DFT (PBE) predicts that Co substituting for Mn (site 1 of 2) in Mn4Al11 [P-1] (1 in 8) has a net spin moment of the cell of 0.001 μB and a largest spin moment on one atom of 0.007 μB.
LDA+U predicts that a freestanding sheet of Cl2CrO2V [Pmm2, orthorhombic] (3 layers) has a largest spin moment on one atom of 2.945 μB.
DFT (PBE) predicts that Ti3CrFe4S8 [P-3m1] has a volume of 14.5 Å³/atom.
MACE-MPA-0 (machine-learned potential) predicts that NaCl-type lanthanum nitride has a volume of 18.6 Å³/atom. Experiment gives it a volume of 18.62 Å³/atom (diffraction).
DFT (PBE) gives rutile ruthenium dioxide a volume of 10.6 Å³/atom. Experiment gives RuO2 (P42/mnm) a volume of 10.46 Å³/atom (diffraction).
PET-OMat-S (machine-learned potential) gives a Zr-for-Ti substitution (ZrTi) in FeSbTi [F-43m, cubic] (1 in 8) a substitution energy of -0.04 eV.
DFT (PBEsol) predicts that the (110) GeLi2Zn surface [F-43m, cubic] (10.8 Å film) has a mean distance to the nearest neighbour of 2.574 Å, a distance between the film's outermost nuclei of 10.42 Å and a shortest distance between two atoms of 2.501 Å.
DFT-LDA predicts that the (100) ordered YSc0.5In0.5N2 surface [I-4m2, tetragonal] (7.2 Å film) has an electron affinity of 3.02 eV.
PBE0@PBE predicts that a sheet of Ga3Se2S has an electron affinity of 3.35 eV.
HSE06@PBE gives the (11-20) wurtzite gallium antimonide surface (12.9 Å film) a calculated smallest direct gap of 1.432 eV. Experiment gives GaSb (P63mc) a band gap of 0.84 eV (nanostructure, monochromated valence EELS onset).
HSE06@PBE gives a sheet of 2H-WTe2 [P63/mmc] (3 layers) an electron affinity of 3.42 eV.
PBE+D3(BJ) predicts that BiF2N2Sb [C2/c, monoclinic] (remark: without LO-TO splitting) has a highest zone-center phonon of 659 cm-1.